Benchmark for beta-VTeO4 (P21/c)

Volume: calculated: PBE+U 13.27 Å³/atom; r²SCAN+U 13.55 Å³/atom; r²SCANh 13.48 Å³/atom; hybrid DFT (HSE06) 14.19 Å³/atom; DFT (r2SCAN) 13.52 Å³/atom | lab: 12.78 Å³/atom (diffraction); 13.41 Å³/atom (diffraction)